DFT results

We ran DFT-PBEsol on Al2Sc2BiLa3O12 (P-4) and found that its volume is 12 Å³/atom.

When MoSiC2 (P6_3mc) is calculated with PET-OMat-S (machine-learned potential), the volume is 12 Å³/atom.

When bulk Janus 3R-MoSSe is calculated with PET-OMAD-S+D3(BJ) (machine-learned potential), the volume is 17 Å³/atom.

We ran DFT-PBEsol on GaIn4PAs4 (R3m) and found that its volume is 27 Å³/atom.

When Pt5La (P6/mmm) is calculated with DFT-PBEsol, the volume is 18 Å³/atom. When it is measured, the volume is 18.42 Å³/atom (diffraction).

When Al3InAs4 (Amm2) is calculated with DFT-r2SCAN, the volume is 24 Å³/atom.

We ran DFT-r2SCAN on Cd4H5F3 (P-43m) and found that its volume is 12 Å³/atom.

We ran MACE-MPA-0 (machine-learned potential) on GaAlNP (P3m1) and found that its volume is 16 Å³/atom.

When lanthanum lutetium oxide (P3m1) is calculated with DFT-PBEsol, the volume is 14 Å³/atom.

We ran DFT-PBE on NaCl-type lanthanum antimonide and found that its volume is 35 Å³/atom. Experiment gives LaSb (Fm-3m) a volume of 34.35 Å³/atom (diffraction).

We ran DFT-PBEsol on ZrHf3C4 (Pm-3m) and found that its volume is 12 Å³/atom.

We ran vdW-DF-cx on magnesium oxide (Fm-3m) and found that its volume is 10 Å³/atom. In experiments on it, the volume is 9.34 Å³/atom (diffraction).

When NbTaN (P3m1) is calculated with SevenNet-0 (machine-learned potential), the volume is 14 Å³/atom.

When InAlGa3Sb5 (Pm) is calculated with DFT-PBEsol, the volume is 30 Å³/atom.

We ran DFT-PBEsol on FeSi-type AlPt and found that its volume is 14 Å³/atom.

We ran DFT-PBEsol on hexagonal delafossite CuScO2 and found that its volume is 13 Å³/atom. When it is measured, the volume is 12.78 Å³/atom (200 K, diffraction).